Calculated properties

Compound, Space group, System, Functional, Remark, Result, measured
Zn2SSe, I-42d, -1% biaxial strain in the (110) plane, Stillinger-Weber (force field), -, lowest Γ-point phonon frequency excluding acoustic modes (imaginary reported as negative) 124.2 cm-1, -
WC-type niobium nitride, -, at 5 GPa, TM, -, average volume per atom 10.7 Å³/atom, NbN (P-6m2) at ambient pressure: volume = 10.44 Å³/atom (diffraction)
Sc2NiAs, Amm2, -, SCAN+rVV10, -, DOS near E_F (about ±0.2 eV) 0.518 states/eV per atom; average band velocity magnitude at E_F 3.106 10⁵ m/s, -
Sn3Se4TeS, Cm, -, rVV10, doubtful: the gap is so narrow that the bands may be crossed or inverted, computed minimum direct band gap 0.301 eV, -
Al3PO7, R3m, -, GGA-PBEsol, -, lowest Γ-point phonon frequency excluding acoustic modes (imaginary reported as negative) 69.85 cm-1; ⟨ε_∞⟩ 2.962; isotropic average of the lattice thermal conductivity tensor at 300 K 12.65 W/(m·K); lattice thermal conductivity perpendicular to the c axis at 300 K 12.95 W/(m·K); c-axis κ_lat at 300 K 12.08 W/(m·K); orientation-averaged phonon thermal conductivity at 300 K for isotopically pure material 12.66 W/(m·K), -
TiTa5, P2/m, -, GGA-PBEsol, -, average volume per atom 17.5 Å³/atom, -
InAl5Sb6, C222, -, GGA-PBEsol, -, average volume per atom 30.1 Å³/atom, -
MgHfRuPt, F-43m, -, GGA-PBEsol, -, "c44 93.63 GPa; product of resistivity and electron mean free path, averaged over directions 46.11 10⁻¹⁶ Ω m²; VRH Poisson's ratio 0.298; longitudinal acoustic velocity (polycrystalline average) 4.745 km s⁻¹; polycrystalline transverse sound velocity 2.547 km s⁻¹; Debye temperature derived from elastic moduli 336.4 K", -
KAgF2, P63/mmc, +1.5% biaxial strain in the (11-20) plane, r2SCAN meta-GGA, -, average volume per atom 16.6 Å³/atom, -
ZrFe2Si2, I4/mmm, on the lattice of GdFe2Si2, LDA+U, -, computed energy band gap 0.00 eV, -
GeSbSe3, R-3, -, BEEF-vdW, without LO-TO splitting, highest optical phonon frequency at Γ 305 cm-1, -
MgHg2Zn2S5, Imm2, -, GGA-PBEsol, -, computed energy band gap 0.70 eV, -
molybdenum phosphide (MoP), P-6m2, +1% biaxial strain in the (11-20) plane, r2SCAN+rVV10, -, "DOS near E_F (about ±0.2 eV) 0.372 states/eV per atom; average band velocity magnitude at E_F 6.421 10⁵ m/s; Drude ħω_p (rms average over x, y and z) 5.482 eV; product of resistivity and electron mean free path, averaged over directions 11.56 10⁻¹⁶ Ω m²; strain energy 4.331 meV atom⁻¹; average in-plane stress (tensile positive) 4.800 GPa", -
NaIn3P2Te2, P-4m2, -3% biaxial strain in the (001) plane, r2SCAN+rVV10, -, strain energy 11.62 meV atom⁻¹; average in-plane stress (tensile positive) -2.084 GPa, -
CdHgZnSe3, Imm2, -, GGA-PBEsol, -, average volume per atom 26.3 Å³/atom, -
MgCdHg2Se4, I-42m, -, GGA-PBEsol, -, modulus of rigidity (Hill average) 14.51 GPa; modulus of elasticity (Hill average) 39.71 GPa; c11 61.67 GPa; c12 45.64 GPa; c13 44.65 GPa, -
MnFeGa, I4mm, -, PET-OMat-S (machine-learned potential), -, average volume per atom 12.5 Å³/atom, -
Co3AlGa2, P-3m1, -, r2SCAN meta-GGA, -, formation energy per atom -0.32 eV per atom, -
BaRhAsO6, P312, on the lattice of BaRhSbO6, mBJ, -, net magnetic moment μ 0.22 Bohr magnetons per atom, -
HfSe, P6_3/mmc, on the lattice of TiSe, HISS, -, DOS near E_F (about ±0.2 eV) 0.253 states/eV per atom; average band velocity magnitude at E_F 5.146 10⁵ m/s, -
TaVPt6, Cmmm, +0.8% biaxial strain in the (001) plane, HSE12s, -, DOS near E_F (about ±0.2 eV) 0.434 states/eV per atom; near-E_F spin polarization 17.76 %; largest atomic spin magnetic moment 1.905 μB; strain energy 34.47 meV atom⁻¹; average in-plane stress (tensile positive) 3.759 GPa, -
Al4ZrSiO10, Amm2, -, WC, doubtful: it includes the strain energy of another functional's geometry, ΔE_mix vs. Cmcm Al2SiO5 and Cmcm Al2ZrO5 19.75 meV atom⁻¹, -
PtRuAl2, Fm-3m, -, vdW-DF2, -, average volume per atom 14.7 Å³/atom, -
Hf5Ru3, P4/mmm, -, PBEsol+DMFT, -, largest long-lived d-shell local moment in the paramagnetic state 0.067 μB; max. d-shell μ_inst 1.456 μB; QP mass enhancement 1.038, -
CdZn4S5, R3m, on the lattice of CdZn4Se5, GGA-PBEsol, -, lowest Γ-point phonon frequency excluding acoustic modes (imaginary reported as negative) 42.08 cm-1, -
wurtzite beryllium sulfide, -, +1% biaxial strain in the (0001) plane, GGA-PBEsol, -, computed minimum direct band gap 4.898 eV, -
Rh3PtGa2, P-3m1, -, r2SCAN meta-GGA, -, DOS near E_F (about ±0.2 eV) 0.531 states/eV per atom, -
Ca2TlIO6, R3, -, GGA-PBEsol, -, c13 54.92 GPa; c33 105.3 GPa; c44 28.67 GPa; VRH Poisson's ratio 0.332; longitudinal acoustic velocity (polycrystalline average) 4.665 km s⁻¹; polycrystalline transverse sound velocity 2.339 km s⁻¹, -
TaNbWMo, I4/mmm, -0.5% biaxial strain in the (001) plane, optPBE-vdW, -, average volume per atom 16.9 Å³/atom, -
Zr2TaSi2, P4/mbm, -, r2SCAN meta-GGA, -, DOS near E_F (about ±0.2 eV) 0.382 states/eV per atom, -
SbAsTeSe2, Cm, -, DFT-LDA, -, formation energy per atom -0.11 eV per atom, -
RuCu4, R-3m, -, HSE06 hybrid DFT, -, formation energy per atom 0.15 eV per atom, -